Ni3Sn (space group No. 194), antimony incorporated on the tin sublattice, 1 in 6
functional: LDA
remark: doubtful: it includes the strain energy of another functional's geometry
ΔE_sub: 0.03 eV

LaPtI (space group No. 164), nanosheet, 2 layers
functional: r²SCAN+rVV10
theoretical min. direct gap: 1.407 eV

GeCu2O4 (space group No. 15)
functional: MS2
maximum atom-resolved spin moment: 0.695 Bohr magnetons
experiment: GeCu2O4 (I41/amd): ordered moment = 0.89 μB (for Cu, 2 K, neutron powder diffraction)

Hg2Zn6S5Se3 (space group No. 160), neutral antisite selenium on the sulfur sublattice (site 1 of 5), 48-atom cell
functional: HSE06
average outward displacement of the defect's nearest neighbors: 0.099 Å
max. displacement of host atoms: 0.531 Å

La5PtZn4(110) (space group No. 123), 10.4 Å film
functional: HSE03
work function: 2.89 eV

Co2Zr3Si4 (space group C2/m), Sc substituting for Zr (13-fold site), 1 in 9
functional: r2SCAN
lattice parameter along the a axis: 9.924 Å
b-axis lattice constant: 3.875 Å
lattice parameter c: 7.501 Å
avg. dopant–NN distance (13 neighbors): 2.850 Å
relative change in mean atomic volume: -0.143 %

Ru2Pt2NiAl5(110) (space group No. 123), 8.6 Å film
functional: optPBE-vdW
work function: 4.98 eV

Y3Cu(110) (space group No. 123), 12.2 Å film
functional: LDA
remark: doubtful: it includes the strain energy of another functional's geometry
surface energy per unit area: 1.23 J m⁻²